First-principles data

BiSbSeTe2 (space group R3m) was studied in PBE+D3(BJ) (remark: without LO-TO splitting), where its highest Γ-point phonon frequency equals 172 cm⁻¹.
AuAlSe2 (space group Pmn21) was studied in SevenNet-0+D3(BJ) (machine-learned potential), where its bulk modulus B equals 34 GPa.
The (11-20) surface of Li2SnN2 (space group P-3m1) (8.1 Å film) was studied in DFT (PBEsol), where its theoretical energy band gap equals 0.7 eV.
wurtzite gallium arsenide was studied in GLLB-SC, where its theoretical energy band gap equals 0.5 eV. Measurements on GaAs (zincblende, F-43m) find a band gap of 1.4 eV.
monoclinic Na2TaNbO6 (space group C2) was studied in DFT (PBEsol), where its hole conductivity effective mass (directional harmonic mean) equals 2.386 m₀.
A (010) slab of orthorhombic HfWO4 (space group Pmmm) (17.1 Å film) was studied in DFT (PBEsol), where its N(E) within ~0.2 eV of E_F equals 0.635 states/eV per atom.
Within DFT (PBE), tetragonal BaMnAu2 (space group P4/mmm) is found to have a theoretical energy band gap of 0.0 eV.
A sheet of Bi2Te3 (space group R-3m) (1 layer) was studied in PBE+D3(BJ), where its E_vac − E_CBM equals 4.3 eV. Experiment gives Bi2Te3 (R-3m) an electron affinity of 5.2 eV.
A (110) slab of CsCl-type CoGa (10.2 Å film) was studied in DFT (PBE), where its WF equals 4.8 eV.
rhombohedral Ge7Si5 (space group R3) was studied in GFN1-xTB (tight binding), where its theoretical max. energy gap near E_F equals 0.211 eV and its theoretical highest occupied to lowest unoccupied eigenvalue gap equals 0.211 eV.
Within DFT (PBE), hexagonal Mn3Sn (space group P6_3/mmc) is found to have a V/N of 14 Å³ per atom. As measured, it has a volume of 15.77 Å³/atom (diffraction).
Within PBE+D3(BJ), neutral interstitial Pt in monoclinic Pt2Te3 (space group C2/m) (30-atom cell) is found to have a N(E) within ~0.4 eV of E_F of 0.344 states/eV per atom.
Within PET-OMat-S+D3(BJ) (machine-learned potential), Si substituting for As (6-fold site) in monoclinic arsenic trisulfide (As2S3) (space group C2/m) (1 in 12) is found to have a substitution energy of -1.0 eV.
Within DFT-LDA, a (100) slab of orthorhombic HfTiSi2 (space group Pmn2_1) (7.4 Å film) (remark: doubtful: it includes the strain energy of another functional's geometry) is found to have a specific surface energy of 2.2 J/m^2.
Within DFT (PBEsol), Zr substituting for Ti in trigonal HfTiVN3 (space group P-3m1) (25% Zr) is found to have a N(E) within ~0.4 eV of E_F of 0.512 states/eV per atom.
WReS2Te2 (space group Pm) was studied in PBE+D3(BJ), where its ΔE_f equals -0.3 eV/atom.
Within r²SCAN+rVV10, Ta substituting for Nb in hexagonal NbWS4 (space group P-6m2) (1 in 4) (remark: doubtful: it includes the strain energy of another functional's geometry) is found to have a substitution energy of -0.1 eV.
Within DFT (PBEsol), a (110) slab of cubic boron phosphide (9.6 Å film) is found to have a specific surface energy of 2.2 J/m^2.
Within r2SCAN meta-GGA, monoclinic Ta2NbVO10 (space group Pm) (remark: doubtful: the cell and its end members may not have kept one structure) is found to have a mixing energy relative to TaNbO5 and TaVO5 in the Pmc21 structure of 9.610 meV per atom.
Within DFT (PBE), the (100) surface of cubic GeTe (space group Fm-3m) (6.0 Å film) (remark: doubtful: it includes the strain energy of another functional's geometry) is found to have a specific surface energy of 0.1 J/m^2.
Within DFT (PBEsol), Pb substituting for Li (6-fold site) in alpha-lithium nitride (1 in 24) is found to have a length of lattice vector a of 3.621 Å, a c of 3.907 Å, a doped-site bond distance d_avg, averaged over the 6 nearest neighbours of 2.501 Å and an atomic volume change ΔΩ/Ω_0 of 2.275 %.
Sn substituting for As (site 3 of 3) in monoclinic Al2PAs (space group Cm) (8.33% Sn) was studied in r2SCAN meta-GGA, where its largest single-site spin moment (m_max) equals 0.118 Bohr magnetons.
Within r²SCAN+rVV10+SOC, monoclinic TeSe11 (space group C2) (remark: doubtful: it includes the strain energy of another functional's geometry) is found to have a mixing energy relative to Te and Se in the P3121 structure of 2.680 meV per atom.
Al substituting for Zn in stannite-type Cu2ZnGeTe4 (1 in 4) was studied in r2SCAN meta-GGA, where its theoretical highest occupied to lowest unoccupied eigenvalue gap equals 0.000 eV.